Calculated properties

crystal & space group & system & theory & remark & result & expt. \\
\hline
Zr$_{2}$GeSiO$_{8}$ & #82 & tantalum dopant on a zirconium site (site 1 of 2), 1 out of 8 & PET-OMat-S+D3(BJ) (machine-learned potential) & - & ΔE$_{sub}$ 2.05 eV & - \\
Cd$_{2}$ZnS$_{3}$ & #156 & gallium dopant on a zinc site, 1 out of 4 & LDA & - & ΔE$_{sub}$ 1.04 eV & - \\
CuPt-ordered InGaAs$_{2}$ & #160 & neutral arsenic antisite on the indium site, 28-atom supercell & PBE+D3 & doubtful & total magnetization of the cell 0.241 Bohr magnetons; maximum atom-resolved spin moment 0.112 Bohr magnetons & - \\
KNa$_{3}$I$_{4}$ & #221 & tellurium dopant on an iodine site (next to 6 Na), 1 out of 16 & LDA & - & total magnetization of the cell 0.997 Bohr magnetons; maximum atom-resolved spin moment 0.356 Bohr magnetons & - \\
ilmenite-type MgSnO3 & R-3 & (11-20) surface, 7.9 Å film & r²SCAN+D3(BJ) & - & computed VBM–CBM gap 1.92 eV & MgSnO3 (phase not stated): optical gap = 3.38 eV (film, direct allowed, spray-deposited from 1:1 Mg:Sn solution, annealed at 500 C, Tauc plot) \\
MgCdTe$_{2}$ & #156 & neutral magnesium vacancy, 36-atom supercell & GGA-PBEsol & doubtful & total magnetization of the cell 0.273 Bohr magnetons; maximum atom-resolved spin moment 0.037 Bohr magnetons & - \\
V & Im-3m & - & LDA (VWN) & - & density of electronic states g(E) within roughly 0.4 eV on either side of the Fermi level 1.627 states/eV per atom; directionally averaged bare plasma frequency 8.169 eV; orientationally averaged ρλ figure of merit 3.454 10⁻¹⁶ Ω m² & plasma energy = 5.29 eV (from infrared Drude fit, optical) \\
In$_{2}$Al$_{2}$AsPSb$_{2}$ & #25 & tin dopant on an aluminum site (next to 2 P and 2 Sb), with 25% tin & LAK & doubtful: the moment doesn't fit the electron count, so bands are partly filled on this k-mesh & computed occupied-unoccupied gap 0.000 eV & - \\
B2 TiZn (110) surface & - & 6.6-Å-thick slab & GGA-PBE & - & workfunction 4.35 eV & - \\
ZrSSe & #156 & 2D slab, 5-layer & PBE+D3(BJ) & - & VBM depth below vacuum 5.71 eV & - \\
AlBN2 & Pmc21 & (010) surface, 5.0 Å film & GGA-PBEsol & - & surface energy σ 2.81 J/m2 & - \\
Ti$_{2}$CN & #166 & - & GGA-PBE & - & unit-cell parameter a 3.031 Å; lattice constant c 14.90 Å & - \\
Fe2SnSi & P-6m2 & - & PET-OMat-S (machine-learned potential) & - & ΔE$_{f}$ -0.11 eV per atom & - \\
Ca4PAsI2 & C2/m & (010) surface, 8.7 Å film & GGA-PBE & - & VBM depth below vacuum 3.87 eV & - \\
Co$_{7}$Al$_{9}$ & #221 & indium dopant on an aluminum site (next to 7 Al and 7 Co), 1 out of 18 & GGA-PBEsol & - & density of electronic states g(E) within roughly 0.4 eV on either side of the Fermi level 0.556 states/eV per atom; spin polarization near the Fermi level 9.32 %; total magnetization of the cell 3.255 Bohr magnetons; maximum atom-resolved spin moment 0.346 Bohr magnetons & - \\
3C-SiC & - & germanium dopant on a silicon site, 1 out of 16 & PBE+D3(BJ) & - & computed largest energy gap near the Fermi level 1.581 eV; computed occupied-unoccupied gap 1.581 eV & undoped SiC (3C, F-43m): band gap = 2.4 eV (300 K) \\
Hf2SnS6 & - & neutral Sn-on-S antisite (next to 2 Hf and 1 Sn) in a sheet, 27-atom cell & HSE & - & computed largest energy gap near the Fermi level 0.971 eV & - \\
Cu$_{3}$NF$_{3}$ & #221 & silicon dopant on a nitrogen site, 1 out of 4 & WC & doubtful: the average over energy may be far from the value at the Fermi level itself, and can even change the other way & density of electronic states g(E) within roughly 0.4 eV on either side of the Fermi level 0.594 states/eV per atom & - \\
HfZr$_{2}$N$_{3}$ (100) surface & #12 & 6.9-Å-thick slab & PET-MAD-S 1.6 (machine-learned potential) & - & surface energy σ 1.45 J/m2 & - \\
Sr & #229 & - & GGA-PBEsol & - & Poisson's ratio ν$_{H}$ in the Hill approximation 0.271 & Sr (fcc, Fm-3m): Poisson's ratio = 0.28 (polycrystal, derived from measured elastic moduli) \\
InGaTe$_{2}$ (11$\bar{2}$0) surface & #166 & 4.3-Å-thick slab & r²SCAN & - & surface energy σ 0.15 J/m2 & - \\
HfTaTi2Ge4Si4 & C222 & - & GGA-PBEsol & - & density of electronic states g(E) within roughly 0.4 eV on either side of the Fermi level 0.282 states/eV per atom; excess enthalpy over a mechanical mixture of F222 HfTiGe$_{2}$Si$_{2}$ and F222 TaTiGe$_{2}$Si$_{2}$ -5.493 meV atom⁻¹ & - \\
Ga$_{2}$TeSe & #156 & arsenic dopant on a selenium site (site 2 of 4), with 25% arsenic & RPBE+D3 & doubtful & total magnetization of the cell 0.066 Bohr magnetons; maximum atom-resolved spin moment 0.022 Bohr magnetons & - \\
WGeSi & I4mm & (110) surface, 11.5 Å film & PET-OMAD-S (machine-learned potential) & - & surface energy σ 1.93 J/m2 & - \\
CoPd$_{2}$Ni (110) surface & #25 & 8.5-Å-thick slab & EAM (force field) & - & surface energy σ 1.59 J/m2 & - \\
HfSnS4 & Imma & (110) surface, 10.3 Å film & r²SCAN & - & electron affinity χ 5.03 eV & - \\
MgZnGe$_{2}$O$_{6}$ & #8 & - & GGA-PBE & doubtful: it includes the strain energy of another functional's geometry & excess enthalpy over a mechanical mixture of Cm MgGeO$_{3}$ and Cm ZnGeO$_{3}$ 9.359 meV atom⁻¹ & - \\
AlIn$_{5}$N$_{6}$ (10$\bar{1}$0) surface & #157 & 10.5-Å-thick slab & HSE06@PBE & - & VBM depth below vacuum 6.03 eV & - \\
H$_{2}$Al$_{2}$S$_{3}$O & - & 2D slab & r²SCAN+D3(BJ)-ATM & doubtful & electron affinity χ 2.71 eV & - \\
WMoS$_{3}$Te & #156 & antimony dopant on a tungsten site (next to 3 S and 3 Te), 1 out of 6 & vdW-DF-cx & doubtful: it includes the strain energy of another functional's geometry & ΔE$_{sub}$ 4.12 eV & - \\
cuprite (Cu$_{2}$O) & - & (111) facet, 9.8-Å-thick slab & PBE+D3 & - & VBM depth below vacuum 4.89 eV & ionisation energy = 5.78 eV ((111) face, 90 K, 6 eV laser photoemission) \\
ordered In0.25Ga0.25Al0.5P(010) surface & Cm & 9.9 Å thick film & PET-MAD-S 1.6 (machine-learned potential) & - & surface energy σ 0.87 J/m2 & - \\